First-principles data

compound  symmetry  system  theory  remark  result  lab value
tetragonal Nb4ZnSi  P4/mcc  Al atom occupying a Si lattice site, 1 in 4  r²SCAN  -  density of electronic states g(E) within roughly 0.4 eV on either side of the Fermi level 0.673 states/eV per atom  -
BaPdSn  P213  neutral H interstitial, 24-atom cell, from the pure elements  BLYP  doubtful: it includes the strain energy of another functional's geometry  defect formation energy -0.04 eV  -
tetragonal In4SnTe5  I4/mmm  -  HSE  doubtful: it includes the strain energy of another functional's geometry  formation energy -0.31 eV per atom  -
triclinic K2MnHgCl6  P-1  -  HSE  not the ground state  theoretical widest gap in the density of states around EF 2.514 eV; theoretical HOMO-LUMO energy gap ΔEHL 2.514 eV; maximum spin magnetic moment on a single atom 4.584 Bohr magnetons  -
monoclinic CaY3Zr2N6  C2/m  neutral N vacancy defect (next to 2 Ca, 3 Y and 1 Zr), 36-atom cell, from the pure elements  r2SCAN+SOC  doubtful: it includes the strain energy of another functional's geometry  defect formation energy 3.87 eV  -
Sr6CuAg5Zn6  P-62m  -  BEEF-vdW  doubtful: it includes the strain energy of another functional's geometry  formation energy referenced to the P-62m phases of SrAgZn and SrCuZn -3.298 meV per atom  -
hexagonal Sc8Se  P-62m  neutral Sc vacancy defect (12-fold site), 27-atom cell, Se-rich  r²SCAN  -  defect formation energy 1.47 eV  -
monoclinic ordered Sn0.6Ge0.4  C2  As atom occupying a Sn lattice site (site 1 of 6), 1 in 18  DFT-LDA  -  density of electronic states g(E) within roughly 0.4 eV on either side of the Fermi level 0.157 states/eV per atom  -
rhombohedral LaAuO  R-3m  (11-20)-oriented surface, 6.1 Å film  r²SCAN  -  theoretical Eg 1.23 eV  -
tetragonal SrCuGaN  P4/nmm  -  rev-vdW-DF2  doubtful  density of electronic states g(E) within roughly 0.2 eV on either side of the Fermi level 0.273 states/eV per atom  -
monoclinic Hf4Ti2Al3C3  C2/c  N atom occupying a C lattice site (site 2 of 2), 1 in 6  r²SCAN  -  unit cell dimension a 9.570 Å; cell length b 5.526 Å; c-axis lattice parameter 14.39 Å; average distance from the impurity site to the 6 nearest atoms 2.199 Å; per-atom volume change ΔV/V0 -0.909 %  -
cubic Zr3Sn  Pm-3m  -  r²SCAN  -  volume per atom 22.3 Å3/atom  Zr3Sn (Pm-3n): volume 22.31 Å³/atom (diffraction)
monoclinic Cd3Ga2GeO8  Cm  -  DD-r2SCANH  -  theoretical widest gap in the density of states around EF 2.806 eV; theoretical HOMO-LUMO energy gap ΔEHL 2.806 eV  -
Ti4NiZn  P4/mmm  (110) surface, 8.4 Å film  HSE  -  density of electronic states g(E) within roughly 0.2 eV on either side of the Fermi level 0.479 states/eV per atom; near-EF spin polarization 1.58 %; maximum spin magnetic moment on a single atom 1.276 Bohr magnetons  -
AgSnCrSe3  Cmcm  -  HSE  -  maximum spin magnetic moment on a single atom 3.070 Bohr magnetons  -
orthorhombic Ag2PbGeS4  Ama2  neutral antisite Ag on the Ge sublattice, 32-atom cell, from the pure elements  AM05  doubtful: it includes the strain energy of another functional's geometry  defect formation energy 3.11 eV  -
orthorhombic Zr5Al2Sb  Fmmm  Bi atom occupying a Sb lattice site, 1 in 4  DFT-LDA  -  density of electronic states g(E) within roughly 0.4 eV on either side of the Fermi level 1.162 states/eV per atom  -
trigonal RbLiGeF6  P312  -  DFT-LDA  -  electron effective mass 0.72 m0  -
monoclinic Pb7Se3Te4  Cm  neutral Se vacancy defect (site 2 of 3), 42-atom cell, from the pure elements  HSE  doubtful: it includes the strain energy of another functional's geometry  defect formation energy 2.49 eV  -
tetragonal Zr2Co2Au  P4/mbm  (100)-oriented surface, 6.9 Å film  HSE  doubtful: it includes the strain energy of another functional's geometry  surface energy 2.02 J/m2  -
orthorhombic Co3Ni3Si4  Pmm2  neutral Si vacancy defect (site 2 of 4), 30-atom cell, from the pure elements  r²SCAN  -  defect formation energy 2.47 eV  -
ScZr3Rh12  P4/mmm  -  r²SCAN  -  unit cell dimension a 3.920 Å; c-axis lattice parameter 15.70 Å  -
orthorhombic ZnAlNO  Pca2_1  As atom occupying a N lattice site, 1 in 8  B1WC  -  theoretical widest gap in the density of states around EF 2.534 eV; theoretical HOMO-LUMO energy gap ΔEHL 2.534 eV  -
tetragonal Mg3MnO4  I4/mmm  -  GGA-PBEsol  not the ground state  minimum optical phonon frequency ω_min at the Γ point (imaginary modes negative) 205.7 cm-1  -